AgCuAl2 (space group P-6m2)
functional: EAM (force field)
remark: doubtful: it relaxed to a cell whose proportions differ from the given one's by over 8%
lowest zone-center optical phonon frequency (negative if imaginary): 54.38 1/cm

zinc metastannate (ZnSnO₃) (space group R3m), (0001) in-plane biaxial strain of +1.2%
functional: DFT (LDA)
lowest zone-center optical phonon frequency (negative if imaginary): 123.7 1/cm

anti-CdCl2-type cesium oxide, (0001) in-plane biaxial strain of +2.4%
functional: DFT (LDA)
lowest zone-center optical phonon frequency (negative if imaginary): 53.99 1/cm

zinc oxide (ZnO) (space group F4̄3m), (111)-plane biaxial strain: -1.5%, cell clamped out of plane
functional: LDA+U
lowest zone-center optical phonon frequency (negative if imaginary): 446.7 1/cm

Rb₂PdTe₂ (space group Immm), (001) in-plane biaxial strain of +3%
functional: DFT (LDA)
lowest zone-center optical phonon frequency (negative if imaginary): 42.33 1/cm

TiNbCSi (space group R3m)
functional: SevenNet-l3i5 (machine-learned potential)
lowest zone-center optical phonon frequency (negative if imaginary): 191.2 1/cm

Pt₂CoNi (space group P2/m)
functional: SevenNet-l3i5 (machine-learned potential)
lowest zone-center optical phonon frequency (negative if imaginary): 28.06 1/cm

CaZnO2 (space group P-6m2)
functional: DFT-PBE
lowest zone-center optical phonon frequency (negative if imaginary): -143.8 1/cm

TiNbC₂ (space group R3̄m)
functional: DFT-PBEsol
lowest zone-center optical phonon frequency (negative if imaginary): 211.6 1/cm

AlB₃N₃As (space group P3m1)
functional: GFN1-xTB (tight binding)
lowest zone-center optical phonon frequency (negative if imaginary): 12.11 1/cm

Mo₄S₅Se₃ (space group P3m1), (0001) in-plane biaxial strain of +1%
functional: r²SCAN+D3(BJ)
lowest zone-center optical phonon frequency (negative if imaginary): 18.66 1/cm

CaMg₂PBi (space group P3m1), (112̄0) in-plane biaxial strain of +3.6%
functional: DFT-PBEsol
lowest zone-center optical phonon frequency (negative if imaginary): 92.11 1/cm

CsSr2AsI2 (space group P-6m2)
functional: PET-OMAD-S (machine-learned potential)
lowest zone-center optical phonon frequency (negative if imaginary): 41.85 1/cm

Ga2AlAs3 (space group Imm2), -0.8% biaxial strain in the (001) plane
functional: GFN1-xTB (tight binding)
lowest zone-center optical phonon frequency (negative if imaginary): 59.09 1/cm

wurtzite indium nitride, (0001) in-plane biaxial strain of +0.75%
functional: DFT-PBEsol
lowest zone-center optical phonon frequency (negative if imaginary): 85.32 1/cm

molybdenum disulfide (MoS₂), free-standing 2D crystal, strained +1.2% along both in-plane axes
functional: PET-OMat-S (machine-learned potential)
lowest zone-center optical phonon frequency (negative if imaginary): 269.9 1/cm

PtNi₃ (space group Pm3̄m), keeping the MnNi₃ lattice
functional: PET-OMat-S (machine-learned potential)
lowest zone-center optical phonon frequency (negative if imaginary): 176.7 1/cm

InAlSe₃ (space group R3c)
functional: MACE-MPA-0 (machine-learned potential)
lowest zone-center optical phonon frequency (negative if imaginary): 54.20 1/cm

LuGe2TaO6 (space group Fm-3m)
functional: DFT-PBEsol
lowest zone-center optical phonon frequency (negative if imaginary): -266.0 1/cm
average electronic part of the relative permittivity: 8.402

titanium orthosilicate (TiSiO₄) (space group F4̄3m)
functional: rigid-ion Morse (force field)
lowest zone-center optical phonon frequency (negative if imaginary): 80.56 1/cm

PdAs2 (space group I4/mmm), +1.2% biaxial strain in the (001) plane
functional: PBE+D3(BJ)
lowest zone-center optical phonon frequency (negative if imaginary): 25.63 1/cm

La₂RuAlO₆ (space group P4/mmm)
functional: SevenNet-0 (machine-learned potential)
lowest zone-center optical phonon frequency (negative if imaginary): -179.5 1/cm

Sn₂GeSi (space group P4̄m2)
functional: DFT-r2SCAN
lowest zone-center optical phonon frequency (negative if imaginary): 62.02 1/cm

CsKBr₂ (space group P3̄m1), (0001) in-plane biaxial strain of +0.75%
functional: DFT-PBEsol
lowest zone-center optical phonon frequency (negative if imaginary): 51.91 1/cm
average electronic part of the relative permittivity: 2.652

B2 cesium bromide, (110) in-plane biaxial strain of +2.4%
functional: DFT-PBEsol
lowest zone-center optical phonon frequency (negative if imaginary): 54.10 1/cm
average electronic part of the relative permittivity: 3.117
experimental value: unstrained CsBr (Pm-3m): electronic permittivity = 2.83

magnesium tin nitride (MgSnN₂) (space group R3m), (112̄0) in-plane biaxial strain of +1%
functional: DFT-PBEsol
lowest zone-center optical phonon frequency (negative if imaginary): 119.7 1/cm

sodium magnesium fluoride (NaMgF₃) (space group Pm3̄m)
functional: r²SCAN+D3(BJ)-ATM
lowest zone-center optical phonon frequency (negative if imaginary): -36.96 1/cm
average electronic part of the relative permittivity: 1.875
isotropically averaged refractive index n(λ → ∞): 1.369
optical birefringence (extraordinary minus ordinary): 0.000
experimental value: NaMgF3 (neighborite, Pnma): size of the birefringence = 0.003 (at 589 nm); NaMgF3 (orthorhombic perovskite (neighborite), Pnma): refractive index = 1.364 (at 589 nm)

Ni₃Cu₃Sn₂ (space group Pm)
functional: MACE-MPA-0 (machine-learned potential)
lowest zone-center optical phonon frequency (negative if imaginary): 77.61 1/cm

YScGaN₃ (space group P3m1)
functional: SevenNet-l3i5 (machine-learned potential)
lowest zone-center optical phonon frequency (negative if imaginary): 92.27 1/cm

GaAlP₂ (space group P4̄m2), (110) in-plane biaxial strain of +2.4%
functional: DFT-PBEsol
lowest zone-center optical phonon frequency (negative if imaginary): 118.7 1/cm
average electronic part of the relative permittivity: 9.629

elpasolite dipotassium sodium hexafluoroaluminate, (110) in-plane biaxial strain of +2%
functional: DFT-PBEsol
lowest zone-center optical phonon frequency (negative if imaginary): 27.42 1/cm
average electronic part of the relative permittivity: 2.000
isotropically averaged refractive index n(λ → ∞): 1.414
experimental value: unstrained K2NaAlF6 (Fm-3m): refractive index = 1.376 (at 589 nm)

TlInSSe (space group R3m)
functional: SevenNet-l3i5 (machine-learned potential)
lowest zone-center optical phonon frequency (negative if imaginary): 41.27 1/cm